Simulation summary

Formula & Symmetry & Case & Method & Cell volume per atom [Å³/atom] & experiment \\
\hline
Ti3Ga & I4/mmm & - & PET-OMat-S (machine-learned potential) & 16.4 & Ti3Ga (P63/mmc): volume = 16.54 Å³/atom (diffraction) \\
orthorhombic In2TeS & Ima2, no. 46 & - & PET-OMat-S (machine-learned potential) & 30.7 & - \\
CdZnSSe & Pmm2 & - & PBE & 24.7 & - \\
trigonal WMo7N8 & P3m1, no. 156 & - & PBE & 10.2 & - \\
NbMoRuCo & Pmmm & -1% biaxial strain in the (100) plane & LDA & 13.7 & - \\
hexagonal Eu3ZrBi3Sb2 & P63/mcm, no. 193 & - & PBE+U & 30.6 & - \\
wurtzite InN & - & - & r2SCAN & 15.6 & volume = 15.39 Å³/atom (diffraction) \\
tetragonal WNi & P4/mmm, no. 123 & -0.8% equibiaxial strain in (001) & CHGNet 0.3.0 (machine-learned potential) & 13.2 & - \\